When NaLi2MoF6 (sodium lithium molybdenum fluoride) [R-3] (+1.5% [0001] uniaxial strain) is calculated with DFT-HSE06, the volume is 12.2 Å³/atom. We ran MACE-MPA-0 (machine-learned potential) on Hf3TiN4 (hafnium titanium nitride) [Pmmm] and found that its volume is 11.2 Å³/atom. We ran r2SCAN-L on ScTaTi2P2 (scandium tantalum titanium phosphide) [I4mm] and found that its volume is 15.6 Å³/atom. When Ge5Si [P3m1] is calculated with DFT-PBEsol, the volume is 22.3 Å³/atom. We ran SevenNet-l3i5 (machine-learned potential) on Rh4Ga3Ge (rhodium gallium germanide) [P4/mmm] and found that its volume is 14.3 Å³/atom. When BeCdGe2P4 [I-4] is calculated with DFT (LDA), the volume is 19.1 Å³/atom. We ran vdW-DF-C09 on HfRu2Ge (hafnium ruthenium germanide) [Fm-3m] and found that its volume is 15.0 Å³/atom. When TaZrMo2P4 [Pmm2] is calculated with DFT-PBEsol, the volume is 15.3 Å³/atom. We ran DFT-r2SCAN on AlAs (aluminum arsenide) and found that its volume is 22.9 Å³/atom. In the lab, it shows a volume of 22.67 Å³/atom (diffraction). We ran DFT-r2SCAN on Ba2LaZrO6 [C2/m] (at 4 GPa) and found that its volume is 16.3 Å³/atom. When MgCu2HfTe4 (magnesium copper hafnium telluride) [I-42m] (-2% biaxial strain parallel to (001)) is calculated with PET-OMAD-S (machine-learned potential), the volume is 28.9 Å³/atom. We ran DFT-r2SCAN on WRuPtNi [Pmmm] and found that its volume is 13.7 Å³/atom. We ran HISS on intermetallic AuAg2In [F222] (remark: doubtful: it relaxed to a cell whose proportions differ from the given one's by over 8%) and found that its volume is 18.4 Å³/atom. We ran OFR2 on HfV2C2 [R-3m] and found that its volume is 11.5 Å³/atom. When intermetallic BaMgAuGa2 [Imm2] is calculated with vdW-DF2, the volume is 26.9 Å³/atom. We ran DFT-HSE06 on TaVSi2Sb2 [P4mm] and found that its volume is 17.0 Å³/atom. We ran PET-OMat-S (machine-learned potential) on intermetallic ZrIrZnIn [F-43m] (-1% [110] uniaxial strain) and found that its volume is 17.7 Å³/atom. We ran MACE-MPA-0 (machine-learned potential) on intermetallic V8Pt [I4/mmm] and found that its volume is 13.6 Å³/atom. When ScAlN2 [P3m1] is calculated with PET-OMat-S (machine-learned potential), the volume is 12.6 Å³/atom. When Ba2ScVO6 [Fm-3m] is calculated with DFT-r2SCAN, the volume is 13.1 Å³/atom. We ran DFT-HSE06 on NbIr2 [I4/mmm] (remark: doubtful: it relaxed to a cell whose proportions differ from the given one's by over 8%) and found that its volume is 15.7 Å³/atom. When corundum V2O3 [R-3c] (+1% biaxial strain in the (11-20) plane) is calculated with DFT-HSE06 (remark: doubtful: it relaxed to a cell whose proportions differ from the given one's by over 8%), the volume is 10.2 Å³/atom. Experimentally, unstrained V2O3 (R-3c) has a volume of 9.88 Å³/atom (diffraction). When SnCd2Zn3Te6 (tin cadmium zinc telluride) [P3m1] is calculated with DFT-PBEsol, the volume is 32.3 Å³/atom. We ran DFT-HSE06 on intermetallic HfNbRuCu [Pmmm] and found that its volume is 16.1 Å³/atom.